Simulation summary

We ran r2SCAN meta-GGA on the (11-20) surface of BaVF6 (R-3m) (7.4 Å film) and found that its surface energy γ is 0.3 J/m2. We ran r2SCAN meta-GGA on LaIrRhAs₂(100) (P4/nmm) (film thickness 4.3 Å) and found that its surface energy γ is 1.0 J/m2. Experimentally, Bi2Te3 (R-3m) has a band gap of 0.15 eV (rhombohedral tetradymite, spectroscopy). When rhombohedral bismuth telluride (R3̄m) is calculated with vdW-DF2, the calculated width of the largest electronic gap close to EF is 0.474 eV and the calculated highest occupied to lowest unoccupied eigenvalue gap is 0.474 eV. We ran DFT (PBEsol) on Ta₄Co₅ (I4/mmm) (remark: without LO-TO splitting) and found that its highest optical phonon frequency at Γ is 272 1/cm. When Cs₂MoOCl₅ (I4mm) is calculated with r2SCAN meta-GGA, the calculated width of the largest electronic gap close to EF is 1.493 eV and the calculated highest occupied to lowest unoccupied eigenvalue gap is 1.493 eV. We ran HSE06 hybrid DFT on the (112̄0) facet of dipotassium ditelluride (KTe) (P6₃/mmc) (film thickness 13.9 Å) and found that its mean nearest-neighbour (NN) spacing is 3.143 Å, its film thickness t from the outermost nuclear positions is 11.09 Å and its shortest interatomic contact is 2.790 Å. We ran LAK on Cd substituting for Ag (Cd(Ag)) in Sr₂AgO₂Br (R3̄m) (substitution level 1/4) and found that its calculated width of the largest electronic gap close to EF is 2.323 eV and its calculated highest occupied to lowest unoccupied eigenvalue gap is 0.151 eV. When a sheet of Zr2Se3Te (C2/m) (1 layer) is calculated with r2SCAN+D3(BJ), the energy of cleavage is 0.3 J/m2. When La3Rh7Au2 (C2/m) is calculated with HSE06 hybrid DFT, the N(E) within ~0.4 eV of EF is 0.492 states/eV per atom. We ran DD-r2SCANH on SrHOI (C2/m) and found that its calculated width of the largest electronic gap close to EF is 6.340 eV and its calculated highest occupied to lowest unoccupied eigenvalue gap is 6.340 eV. When Ba₅Ca (Amm2) is calculated with PET-OMAD-S (machine-learned potential), the formation enthalpy is 0.0 eV per atom. We ran r2SCAN meta-GGA on PtAg₃(112̄0) (R3̄m) (film thickness 4.2 Å) and found that its surface energy γ is 1.4 J/m2. When Co substituting for Ni (Co(Ni)) in Li₂NiO₃ (C2/m) (substitution level 1/12) is calculated with PBEsol+U, the total spin moment ms of the cell is 3.007 μB and the maximum site-projected spin moment is 2.399 μB. Measurements on bulk LaNbO4 (monoclinic fergusonite, C2/c) find a band gap of 4.35 eV (powder, UV-vis diffuse reflectance). We ran HSE12s on the (101) surface of LaNbO4 (I41/a) (14.6 Å film) and found that its calculated electronic band gap is 5.6 eV. We ran rev-vdW-DF2 on VW₃Se₈ (Pmm2) and found that its N(E) within ~0.4 eV of EF is 0.349 states/eV per atom. When Pb substituting for Al in A15 Nb3Al (Pm-3n) (1 in 8) is calculated with optB88-vdW (remark: doubtful: it includes the strain energy of another functional's geometry), the substitution energy E_sub is 1.2 eV. We ran DFT (PBEsol) on a neutral Se self-interstitial (Seᵢ) in La₅PSe₄ (I4/mmm) (30-atom supercell) and found that its N(E) within ~0.4 eV of EF is 0.522 states/eV per atom. When the (001) surface of NiAu2Sn4 (C2/m) (11.5 Å film) is calculated with r2SCAN+rVV10, the surface energy γ is 1.1 J/m2. We ran MS-PBEl on LiTl₂TiCl₆(101̄0) (P3̄m1) (film thickness 5.9 Å) (remark: doubtful: it includes the strain energy of another functional's geometry) and found that its surface energy γ is 0.0 J/m2. When KGaH₂(001) (Cmcm) (film thickness 9.0 Å) is calculated with HSE06 hybrid DFT (remark: doubtful: it includes the strain energy of another functional's geometry), the surface energy γ is 0.6 J/m2. When Cu substituting for Co (Cu(Co)) (next to 6 Co, 3 Rh and 3 Ru) in Ru₅Rh₃Co₄ (P3m1) (doped with 25% copper) is calculated with LDA (VWN), the N(E) within ~0.4 eV of EF is 1.054 states/eV per atom, the spin polarisation in the vicinity of the Fermi level is -7.11 %, the total spin moment ms of the cell is 4.33 μB and the maximum site-projected spin moment is 1.656 μB. We ran r2SCAN meta-GGA on the (100) surface of Cs2AgBiCl6 (I4/m) (11.3 Å film) and found that its conduction band minimum below the vacuum level is 4.0 eV. We ran PET-OMat-S (machine-learned potential) on Pd₆NiAl₂(001) (Fmmm) (film thickness 12.0 Å) and found that its surface energy γ is 1.4 J/m2. When a neutral vacant Te site (Va(Te)) (site 1 of 3) in a sheet of WMoSeTe₃ (36-atom supercell) is calculated with rMS-RPBEl (remark: doubtful), the valence band maximum below the vacuum level is 5.0 eV.